DFT results

| Compound | Symmetry | Case | Functional | Result | lab value |
|---|---|---|---|---|---|
| orthorhombic Sc2AlN3 | Immm | +3% (001) biaxial strain, out-of-plane dimension fixed | LDA | m_h* (harmonic average over directions) 0.433 m_0; energy relative to the unstrained structure 30.69 meV/atom; direction-averaged in-plane stress σ_ip (positive for tension) 15.26 GPa | - |
| antiperovskite Na3OCl | - | biaxially strained by +1% in the (001) plane | LDA | energy relative to the unstrained structure 0.970 meV/atom; direction-averaged in-plane stress σ_ip (positive for tension) 0.961 GPa | - |
| hexagonal NaBeAs | P63/mmc | - | PBE | G_VRH 32.96 GPa; Hill-averaged Young's modulus 79.37 GPa; C11 151.9 GPa; C12 33.92 GPa; C13 8.94 GPa | - |
| monoclinic In2GaAl3N6 | Cm | - | LDA | m_e* 0.22 m_0 | - |
| MoO3 | - | 2D sheet, ε_biax = +1.6% in plane | PBE | calculated smallest valence-to-conduction band gap at the same k-point 3.005 eV | - |
| bcc Co | - | - | WC | electronic density of states near the Fermi level (within about 0.2 eV) 1.470 states/eV per atom; mean Fermi velocity ⟨v_F⟩ 3.243 10⁵ m/s; spin polarization around the Fermi energy -80.19 %; largest local magnetic moment (spin contribution) 1.803 Bohr magnetons; E − E_hcp 108.6 meV/atom | Co (Im-3m): ordered moment = 1.7 μB (film, for Co) |
| Re3Cr3Pt2 | Amm2 | - | PET-OMat-S (machine-learned potential) | incompressibility 258 GPa | - |
| NiW | P4/mmm | - | PBE | incompressibility 262 GPa | - |
| orthorhombic AuFeSe2 | Amm2 | - | PBE | total magnetic moment per atom 0.83 μB/atom | - |
| monoclinic La2TaNbO8 | P2 | - | PBE0 | calculated smallest valence-to-conduction band gap at the same k-point 6.040 eV | - |
| tetragonal VMoO5 | P4/n | sheared by +3.6% between the [001] and [110] axes | r2SCAN | largest local magnetic moment (spin contribution) 0.967 Bohr magnetons; energy relative to the unstrained structure 1.544 meV/atom; tangential stress 1.056 GPa | unstrained VMoO5 (P4/n): ordered moment = 0.41 μB (for V, 2 K, neutron powder diffraction) |
| cubic Na3As | Fm-3m | - | GW (G0W0@PBE) | calculated band-gap energy 0.72 eV | - |